| Compound | Space group | System | Method | Remark | Result | expt. |
|---|---|---|---|---|---|---|
| KH2N | P21212 | neutral N vacancy, cell size N_atoms = 32 | r2SCAN meta-GGA | - | net spin moment of the cell 0.969 μB; largest spin moment on one atom 0.022 μB | - |
| ZrIr2Zn(110) surface | Fm-3m | 4.4 Å thick layer | HSE12+SOC | - | work function 4.25 eV | - |
| GaAl2N3 | I-4m2 | (100) surface, 7.8 Å film | r2SCAN meta-GGA | - | ionization potential 5.65 eV | - |
| MgZn2O3 | Pmn21 | - | HSE06 hybrid DFT | - | theoretical widest gap near the Fermi level 2.976 eV; theoretical gap between filled and empty levels 2.976 eV | MgZn2O3 (alloy, P63mc): band gap 3.99 eV (film, optical transmission) |
| Cd3Se2Te(010) surface | Cc | 7.6 Å thick layer | r2SCAN meta-GGA | - | surface energy 0.28 J/m² | - |
| Au4CuGa | - | thin film exposing the (010) face, approximately 11 Å in thickness, {001}-oriented in the parent tetragonal frame, palladium in place of the outermost gold | HSEsol | doubtful | density of states within about 0.2 eV of the Fermi level 0.386 states/eV per atom | - |
| HfTa5Mo6 | Immm | - | PET-MAD-S 1.6 (machine-learned potential) | - | lowest optical phonon at the zone centre (negative if imaginary) 107.1 cm⁻¹ | - |
| Pt4NiAl4Co | Amm2 | - | PET-OMat-S (machine-learned potential) | - | energy of formation -0.75 eV per atom | - |
| NaMoO2 | P-1 | Ta-for-Mo substitution (site 2 of 2), 1 of 8 replaced | HSE06 hybrid DFT | - | density of states within about 0.4 eV of the Fermi level 0.095 states/eV per atom | - |
| SrBiO3 | - | thin film exposing the (11-20) face, thickness: approx. 12 Å, indexing: ordered cell | MS-B86bl | - | ionization potential 4.81 eV | - |
| AmSb | R-3m | Cd substituting for Sb, 1 in 14 | DFT (PBEsol) | - | lattice constant a 4.426 Å; lattice constant c 10.77 Å; mean distance from the doped site to its 6 nearest neighbours 3.263 Å; change in volume per atom 1.211 % | - |
| TiNb3C2P2(11-20) surface | P3m1 | 6.5 Å thick layer | DFT-LDA | - | theoretical band gap 0.00 eV | - |
| YZnPS | - | neutral Zn vacancy in a sheet, cell size N_atoms = 32 | DFT (PBEsol) | doubtful | work function 6.48 eV | - |
| CaInGe | P63/mmc | neutral Ca-on-In antisite defect, pure-element reservoirs, 36-atom supercell | r2SCAN meta-GGA | - | defect formation energy 0.31 eV | - |
| Ba3W2O9 | R-3c | Rh-for-W substitution, 1 of 4 replaced | DFT (PBEsol) | - | lattice constant a 10.03 Å; lattice constant c 13.85 Å; mean distance from the doped site to its 3 nearest neighbours 1.849 Å; change in volume per atom -0.947 % | - |
| Ba4Sc2TaSnO12 | I4/mmm | - | r2SCAN meta-GGA | - | density of states within about 0.4 eV of the Fermi level 0.522 states/eV per atom; energy of mixing from Ba2ScSnO6 and Ba2ScTaO6 in the P4/mmm structure -18.09 meV/atom | - |
| iron monoboride (FeB) | Cmcm | (100) facet, 5.7 Å thick layer | r2SCAN meta-GGA | - | density of states within about 0.2 eV of the Fermi level 0.523 states/eV per atom; spin polarisation near the Fermi level -45.63 %; largest spin moment on one atom 2.353 μB | - |
| BaIr(11-20) surface | R-3m | 4.4 Å thick layer | DFT (PBEsol) | doubtful | density of states within about 0.2 eV of the Fermi level 0.522 states/eV per atom | - |
| Ti3Fe3AsP2 | P-62m | - | PBEsol+DMFT | - | largest lasting moment of a d shell in the paramagnet 0.395 μB; largest instantaneous moment of a d shell 1.748 μB; mass enhancement of the quasiparticles 1.419 | - |
| Sb2AsSe2 | C2/m | - | HSE06+D3 | - | mean spacing of the layers 5.504 Å | - |
| bcc indium | - | La on a lattice site, 1 of 32 replaced | DFT (PBEsol) | doubtful | density of states within about 0.4 eV of the Fermi level 0.528 states/eV per atom | - |
| NbMoS4 | Pmmn | atomically thin sheet, thickness 1 layer | DFT-LDA | - | theoretical band gap 0.00 eV | - |
| La5Ga2Sn | I4/mcm | neutral Sn-on-Ga antisite, 32-atom cell | DFT-LDA | - | density of states within about 0.4 eV of the Fermi level 1.143 states/eV per atom | - |
| Sc5Bi | Cmmm | - | r2SCAN meta-GGA | - | volume 24.2 Å³ per atom | - |